Formula; Symmetry; System; Functional; Remark; Volume [Å³ per atom]; measured
α-Sn; -; -; GFN1-xTB (tight binding); -; 34; volume 34.19 Å³/atom (diffraction)
NbWMo2S8; Pmm2, No. 25; -; PBE+D3(BJ); -; 18; -
Sn2Si3; Imm2; -; optB88-vdW; -; 26; -
In2Ga3AlP6; Cm; -; GFN1-xTB (tight binding); -; 23; -
L12 MnPt3; Pm-3m, No. 221; -; LDA; -; 14; volume 14.80 Å³/atom (diffraction)
ordered CdS0.5Se0.5; Cc, No. 9; -; SevenNet-0 (machine-learned potential); -; 28; -
BaSrTi2O6; Cm; +1% uniaxial strain along [100]; rigid-ion Morse (force field); doubtful; 13; -
PtAg3; Pm-3m, No. 221; -; PBEsol; -; 16; -
Bi3As5; R3m; at 1 GPa; MACE-MPA-0 (machine-learned potential); doubtful: it relaxed to a cell whose proportions differ from the given one's by over 8%; 27; -
CsGeClI2; Pmmm, No. 47; -; PBE; -; 39; -
TaNbMo3; Cm, No. 8; [010] axis strained uniaxially by +1%; rev-vdW-DF2; -; 16; -
In2GaAs3; I-4m2; -; LDA; -; 26; -